First-principles data

Crystal & Symmetry & Case & expt. & Functional & Remark & Calculated band gap by G0W0 [eV] \\
\hline
tetragonal CdAs2 & I4_122 & - & band gap 1.0 eV (298 K) & G₀W₀@r2SCAN & - & 0.94 \\
rhombohedral MoBa3O6 & R-3 & against: CdTe & - & G₀W₀@r2SCAN & - & 4.15 \\
cubic Y2CaO4 & Fd-3m & - & - & G₀W₀@r2SCAN & - & 6.51 \\
zinc-blende GaAs & F-43m & - & band gap 1.4 eV (cubic, 298 K) & G₀W₀@r2SCAN & - & 1.28 \\
monoclinic WBiSbO6 & C2 & - & - & G₀W₀@r2SCAN & - & 2.89 \\
orthorhombic ScSeO3Cl & Pnma & - & - & G₀W₀@r2SCAN & - & 6.62 \\
cubic WBiBaKO6 & F-43m & - & - & G₀W₀@r2SCAN & - & 3.31 \\
cubic SnCaF6 & Fm-3m & - & - & G₀W₀@r2SCAN & - & 11.03 \\
trigonal InSiTe3 & P-31m & - & - & G₀W₀@r2SCAN & - & 1.07 \\
rhombohedral ErSm3O6 & R-3 & - & - & G₀W₀@r2SCAN & 4f levels left out & 6.05 \\
orthorhombic ZnMg2SeS2 & Cmc2_1 & - & - & G₀W₀@r2SCAN & - & 4.62 \\
monoclinic AlLi5Si2O8 & Pc & - & - & G₀W₀@r2SCAN & - & 8.73 \\
pyrochlore Nb2Cd2O7 & - & - & - & G₀W₀@r2SCAN & - & 3.60 \\
trigonal Ca2BaBr6 & P-31m & - & - & G₀W₀@r2SCAN & - & 7.43 \\
calcite-type AlBO3 & - & - & - & G₀W₀@r2SCAN & - & 9.45 \\
monoclinic Nb4KSb5O18 & Cm & - & - & G₀W₀@r2SCAN & - & 4.18 \\
tetragonal In2GeSe & I-42d & - & - & G₀W₀@r2SCAN & - & 0.40 \\
trigonal SrLi2SiO4 & P3_121 & - & - & G₀W₀@r2SCAN & - & 7.87 \\
triclinic K2N2O5 & P-1 & - & - & G₀W₀@r2SCAN & - & 7.26 \\
rhombohedral GaInAsP & R3m & - & - & G₀W₀@r2SCAN & - & 0.78 \\
cubic CaGeF6 & Fm-3m & - & - & G₀W₀@r2SCAN & - & 11.87 \\
monoclinic ZnC4N2H14Cl4 & P2_1/c & - & - & G₀W₀@r2SCAN & - & 6.80 \\
orthorhombic InAsO3 & Pnma & - & - & G₀W₀@r2SCAN & - & 3.94 \\
cubic NaAsF6 & Fm-3m & - & - & G₀W₀@r2SCAN & - & 11.68 \\
monoclinic TiPb3O6 & C2/m & - & - & G₀W₀@r2SCAN & - & 2.25 \\
orthorhombic Zn2Na2Si2O7 & Ama2 & - & - & G₀W₀@r2SCAN & - & 6.69 \\
monoclinic Ba(BrO3)2·H2O & C2/c & - & - & G₀W₀@r2SCAN & - & 7.58 \\
monoclinic MgSbO2Cl & P2_1/m & atoms: as cut & - & G₀W₀@r2SCAN & - & 5.17 \\
tetragonal Pr3Si6N11 & P4bm & atoms: as cut & - & G₀W₀@r2SCAN & 4f levels left out & 4.69 \\
tetragonal CdMgSi2P4 & I-4 & - & - & G₀W₀@r2SCAN & - & 2.31 \\
orthorhombic Sn2Bi2S5 & Pnma & - & - & G₀W₀@r2SCAN & - & 1.39 \\
wurtz-stannite CdAg2SiS4 & - & atoms: as cut & band gap 2.56 eV (powder, diffuse reflectance) & G₀W₀@r2SCAN & - & 2.37 \\